First-principles data

Crystal	Space group	Case	Functional	Remark	Result	observed
Y3Zn	P4/mmm, #123	-	LDA	-	electronic density of states near the Fermi level (within about 0.4 eV) 1.319 states/eV per atom	-
YRhTe	F-43m, #216	-2.4% (111) biaxial strain, out-of-plane dimension fixed	r2SCAN0	-	calculated direct band gap 1.924 eV	-
MgZnCd2Se4	Cm, #8	-	PBEsol	-	formation energy -0.74 eV atom⁻¹	-
TiMo4Al3	I4/mmm, #139	-	r2SCAN	-	electronic density of states near the Fermi level (within about 0.2 eV) 0.555 states/eV per atom	-
MoPt2	Immm, #71	ε_[100] = -1.5%, uniaxial	LDA	-	volume per atom 14.5 Å^3/atom	unstrained MoPt2 (Immm): volume 14.77 Å³/atom (diffraction)
ordered Sn0.25Ge0.625Si0.125	P3m1, #156	-	AM05	-	calculated energy band gap 0.00 eV	-
In2AlP2As	I-4m2	-	HSE06	-	calculated energy band gap 1.69 eV	-
MgYAu2	P63/mmc, #194	-	r2SCAN	-	mass per unit volume 10.00 g/cm³; ⟨dNN⟩ 2.848 angstrom; cell parameter a 4.636 angstrom; c-axis length 9.049 angstrom; avg. NN distance at the Y site (8 neighbors) 3.056 angstrom	-
BiPTe2S	P2/m	-	rVV10	-	formation energy -0.07 eV atom⁻¹	-
BaSr2Hf3O9	P4/mmm, #123	-	HSE06	-	calculated energy band gap 5.26 eV	-
inverse Heusler Mn2RuSn	F-43m	-1.5% biaxial strain in the (111) plane, other dimensions held	SevenNet-l3i5 (machine-learned potential)	-	min. optical phonon freq. at Γ (imag. as negative) 127.8 cm⁻¹	-
LuScV2O8	I-4, #82	-	HSE06	doubtful	electron effective mass m* 2.05 m0	-
SrAu2AgGe	Imm2, #44	-	PET-MAD-S 1.6 (machine-learned potential)	-	bulk modulus B0 74 GPa	-
Ti2Pd2Ni2InAl	P-4m2, #115	in the Ti2Pd2Au2InAl lattice	optB88-vdW	-	electronic density of states near the Fermi level (within about 0.2 eV) 0.916 states/eV per atom	-
Ag4TiTe2S2	C2, #5	-	LDA	-	calculated energy band gap 1.02 eV	-
In4PAsSb2	P3m1, #156	-	PBEsol	-	bulk modulus B0 49 GPa	-